crystal  space group  system  functional  remark  result  measured
trigonal MgHgZn6S8  P3m1, #156  -  LDA  -  electron effective mass 0.17 m_0  -
Sn3In2O6  I4/mmm  on the lattice of Pb3In2O6  AM05  doubtful: the gap is so narrow that the bands may be inverted  electron effective mass 0.33 m_0  -
BaCdW2O8  I-4  -  HSE06@PBE  -  computed E_gap 4.5 eV  -
wurtzite CdS  P63mc  -  PBEsol  -  electron effective mass 0.12 m_0  electron mass = 0.2 m_e (300 K)
KNaSeO4  P-3m1  -  optB88-vdW  doubtful  directionally averaged hole effective mass (harmonic mean) 4.308 m_0  -
A15 Ta3Au  -  -  PBE  -  density of states within about 0.2 eV of the Fermi energy 1.482 states/eV per atom  -
cubic CdNi2O4  Fd-3m, #227  without spin polarization  r2SCAN  doubtful  density of states within about 0.4 eV of the Fermi energy 0.798 states/eV per atom  -
tetragonal MgGa2GeN4  I-4, #82  (110)-plane biaxial strain: -1.5%  PBEsol  -  computed E_gap 2.0 eV  -
VO2(R)  -  -  PBEsol  -  volume 10 Å³ per atom  volume = 9.77 Å³/atom (diffraction)
Sn3Se4Te2  P-3m1  -2% biaxial strain in the (0001) plane  PBE+D3(BJ)  -  out-of-plane strain normal to (0001) 2.112 %  -
δ-WC  -  (0001)-plane biaxial strain: -4.5%  PBEsol  -  lowest q = 0 optical phonon frequency ν_opt (minus sign if imaginary) 625.0 cm-1  -
hexagonal MgCd2S3  P63mc, #186  (10-10)-plane biaxial strain: +2%  HSE06@PBE  -  computed E_gap 2.4 eV  -